{"formula": "SrPbP", "sg": "P4/nmm", "xc": "r²SCAN", "cell volume per atom [Å3/atom]": 30.2}
{"formula": "cubic antiperovskite Sr3SnO", "xc": "MACE-MPA-0+D3(BJ) (machine-learned potential)", "cell volume per atom [Å3/atom]": 26.5}
{"formula": "Ca2Pd2Cd", "sg": "Immm", "xc": "vdW-DF-cx", "cell volume per atom [Å3/atom]": 22.0}
{"formula": "Au2Al", "sg": "P21/m", "xc": "N12", "cell volume per atom [Å3/atom]": 16.8}
{"formula": "Si3GeSn2", "sg": "I-4m2", "case": "+2% biaxial strain in the (001) plane", "xc": "GFN1-xTB (tight binding)", "cell volume per atom [Å3/atom]": 26.1}
{"formula": "half-Heusler YNiBi", "case": "P = 8 GPa", "xc": "r²SCAN", "cell volume per atom [Å3/atom]": 20.7}
{"formula": "tungsten trisulphide", "sg": "P4/ncc", "xc": "PET-MAD-S 1.6 (machine-learned potential)", "remark": "doubtful: it relaxed to a cell whose proportions differ from the given one's by over 8%", "cell volume per atom [Å3/atom]": 22.6}
{"formula": "CdZn3Se3Te", "sg": "R3m", "xc": "HISS", "cell volume per atom [Å3/atom]": 25.5}
{"formula": "Ti2Co", "sg": "I4/mmm", "case": "at 8 GPa", "measured": "Ti2Co (Fd-3m) at ambient pressure: volume = 12.70 Å³/atom (diffraction)", "xc": "HSE06", "cell volume per atom [Å3/atom]": 14.0}
{"formula": "La2Ir2GeSi", "sg": "P4mm", "xc": "optB88-vdW", "cell volume per atom [Å3/atom]": 21.9}
{"formula": "Ba2ZrTiO6", "sg": "Fm-3m", "xc": "TM", "cell volume per atom [Å3/atom]": 13.8}
{"formula": "rutile-type ZrO2", "sg": "P42/mnm", "case": "at 4 GPa", "measured": "ZrO2 (P21/c) at ambient pressure: volume = 11.74 Å³/atom (diffraction)", "xc": "PET-OMat-S (machine-learned potential)", "cell volume per atom [Å3/atom]": 12.8}
{"formula": "LaGaGe", "sg": "P6/mmm", "xc": "r²SCAN", "cell volume per atom [Å3/atom]": 23.7}
{"formula": "LaCuSn3", "sg": "I4mm", "xc": "rMS-RPBEl", "cell volume per atom [Å3/atom]": 25.1}
{"formula": "Ba2CuAgCd2S5", "sg": "Cm", "case": "+1.5% biaxial strain in the (001) plane", "xc": "r²SCAN", "cell volume per atom [Å3/atom]": 24.2}
{"formula": "Al3NP2", "sg": "Imm2", "xc": "LDA", "cell volume per atom [Å3/atom]": 16.1}
{"formula": "Nb2TiSnS8", "sg": "P-1", "case": "+3% uniaxial strain along [001]", "xc": "r2SCAN+D3(BJ)", "cell volume per atom [Å3/atom]": 21.1}
{"formula": "SrZnGeS4", "sg": "I-4", "xc": "mBEEF", "cell volume per atom [Å3/atom]": 24.6}
{"formula": "ordered Sn0.5Ge0.5O2", "sg": "I-4m2", "case": "P = 10 GPa", "xc": "rigid-ion Morse (force field)", "cell volume per atom [Å3/atom]": 11.2}
{"formula": "distrontium cuprate", "sg": "Immm", "case": "+2% strain applied along the [001] axis", "measured": "unstrained Sr2CuO3 (Immm): volume = 14.54 Å³/atom (diffraction)", "xc": "r²SCAN", "cell volume per atom [Å3/atom]": 14.6}
{"formula": "InGa2AlP4", "sg": "I-4", "xc": "r²SCAN", "cell volume per atom [Å3/atom]": 21.6}
{"formula": "1T-TaSe2", "sg": "P-3m1", "case": "+1% uniaxial strain along [1-100]", "measured": "unstrained TaSe2 (P63/mmc): volume = 21.67 Å³/atom (diffraction)", "xc": "r2SCAN+rVV10", "cell volume per atom [Å3/atom]": 22.2}
{"formula": "ordered HgSe0.5Te0.5", "sg": "P3m1", "case": "+1.5% strain applied along the [1-100] axis", "xc": "Stillinger-Weber (force field)", "cell volume per atom [Å3/atom]": 31.0}
{"formula": "Zr2Pd", "sg": "Fmmm", "measured": "Zr2Pd (I4/mmm): volume = 19.87 Å³/atom (diffraction)", "xc": "HSE06", "cell volume per atom [Å3/atom]": 20.0}
{"formula": "cadmium metastannate", "sg": "P21/m", "case": "-2.25% strain applied along the [010] axis", "xc": "GGA-PBEsol", "cell volume per atom [Å3/atom]": 14.8}
{"formula": "In2B4As3Sb3", "sg": "P3m1", "xc": "r²SCAN", "cell volume per atom [Å3/atom]": 20.5}
{"formula": "Sn3Si5GeC3", "sg": "Cm", "case": "(001) in-plane biaxial strain of +3%", "xc": "PET-OMAD-S (machine-learned potential)", "cell volume per atom [Å3/atom]": 18.9}
{"formula": "ordered Zr0.25Ti0.75Se2", "sg": "Cm", "xc": "GGA-PBEsol", "cell volume per atom [Å3/atom]": 20.5}
{"formula": "ZnCd4S2Se3", "sg": "Imm2", "xc": "LDA", "cell volume per atom [Å3/atom]": 25.0}
{"formula": "CsRhTe2", "sg": "R-3m", "xc": "LDA", "cell volume per atom [Å3/atom]": 29.3}
{"formula": "PdAgSn4", "sg": "P4/mmm", "xc": "r²SCAN", "cell volume per atom [Å3/atom]": 24.0}
{"formula": "SmIr2Ge2", "sg": "I4/mmm", "xc": "HSE06", "cell volume per atom [Å3/atom]": 18.5}